Calculated properties

## hexagonal Zr3Sn intermetallic [P63/mmc]
PET-OMat-S (machine-learned potential) results
volume: 22.3 Å³ per atom
measured: Zr3Sn (Pm-3n): volume = 22.31 Å³/atom (diffraction)

## monoclinic TiNbW2C3 (titanium niobium tungsten carbide) [P2/m], 2 + 2 superlattice
r2SCAN results
volume: 11.6 Å³ per atom

## monoclinic CaMgTaN3 (calcium magnesium tantalum nitride) [C2]
r2SCAN results
volume: 14.0 Å³ per atom

## tetragonal CaCdSi2O6 [P4/mmm], 2 + 2 superlattice
r2SCAN results
volume: 9.1 Å³ per atom

## Co4ZrTiSi4 [Pmmn], 2 + 2 superlattice
PBEsol results
volume: 12.8 Å³ per atom

## hexagonal Cr2Co2SiGe [P-6m2], 1 + 1 superlattice
PET-OMat-S (machine-learned potential) results
volume: 11.8 Å³ per atom

## CaMgPb2P4 [I-4], 1 + 1 superlattice
PET-OMAD-S+D3(BJ) (machine-learned potential) results
volume: 27.2 Å³ per atom

## hexagonal MgPtAl intermetallic [P63/mmc]
revTPSS results
volume: 15.9 Å³ per atom

## rhombohedral Hf2Ti3Rh intermetallic [R-3m]
r2SCAN results
volume: 17.9 Å³ per atom

## cubic HfPdNiAl intermetallic [F-43m]
r2SCAN results
volume: 15.1 Å³ per atom

## Ti3Pt [Pm-3n]
MACE-MPA-0 (machine-learned potential) results
volume: 15.9 Å³ per atom
measured: volume = 15.91 Å³/atom (diffraction)

## orthorhombic VWO4 (vanadium tungsten oxide) [Pmn21], 2 + 2 superlattice
r2SCAN results
volume: 11.5 Å³ per atom

## triclinic BaSr2TeSeS [P1], 2 + 2 superlattice
HSE06 results
volume: 33.9 Å³ per atom

## tetragonal BaSrCu6Si2 (barium strontium copper silicide) [P-4m2], 1 + 1 superlattice
HSE06 results
volume: 18.9 Å³ per atom

## cubic PbTiS3 (lead titanium sulfide) [Pm-3m]
PET-MAD-S 1.6 (machine-learned potential) results
volume: 21.6 Å³ per atom

## hcp In
PET-OMAD-S (machine-learned potential) results
volume: 25.7 Å³ per atom
measured: In (I4/mmm): volume = 26.02 Å³/atom (diffraction)

## tetragonal YGaGe2 (yttrium gallium germanide) [P4/mmm]
PBEsol results
volume: 19.0 Å³ per atom

## Mn2Co4SiGe [P4/nmm], 2 + 2 superlattice
LDA results
volume: 10.7 Å³ per atom

## orthorhombic BaAg2ZnGe (barium silver zinc germanide) [Imm2]
HSEsol results
volume: 22.6 Å³ per atom

## monoclinic Hf6SnGeN2 [C2/m], 2 + 2 superlattice
PBEsol results
volume: 16.4 Å³ per atom

## fluorite CeO2
r2SCAN results
volume: 13.4 Å³ per atom
measured: volume = 13.18 Å³/atom (298 K, diffraction)

## YSe2 [Immm]
r2SCAN results
volume: 24.7 Å³ per atom

## zinc-blende ZnS [F-43m]
AFQMC results
volume: 19.7 Å³ per atom
measured: volume = 20.51 Å³/atom (diffraction)

## tetragonal Pd2Al intermetallic [I4/mcm]
HSE12s results
volume: 14.7 Å³ per atom

## orthorhombic PNCl2 [Cmc21]
r2SCAN+D3(BJ) results
volume: 22.5 Å³ per atom
measured: PNCl2 (Pnma): volume = 23.65 Å³/atom (diffraction)

## monoclinic Ta2MoWN2 (tantalum molybdenum tungsten nitride) [P21/m], 2 + 2 superlattice
PET-OMat-S (machine-learned potential) results
volume: 12.6 Å³ per atom

## A15 V3Si
HSE06 results
volume: 12.7 Å³ per atom
measured: volume = 13.24 Å³/atom (diffraction)

## BeHgSiGeAs4 [P2], 2 + 2 superlattice
r2SCAN results
volume: 21.9 Å³ per atom

## θ-TaN
TPSS results
volume: 10.9 Å³ per atom
measured: volume = 10.78 Å³/atom (diffraction)

## rutile-type CaBr2 [P42/mnm]
LDA results
volume: 31.0 Å³ per atom
measured: CaBr2 (Pnnm): volume = 32.74 Å³/atom (diffraction)

## tetragonal Ta4V2FeRu intermetallic [P4/mmm], 2 + 2 superlattice
PET-OMat-S (machine-learned potential) results
volume: 15.4 Å³ per atom

## orthorhombic LaPdAl2 intermetallic [Cmcm]
PBEsol results
volume: 21.3 Å³ per atom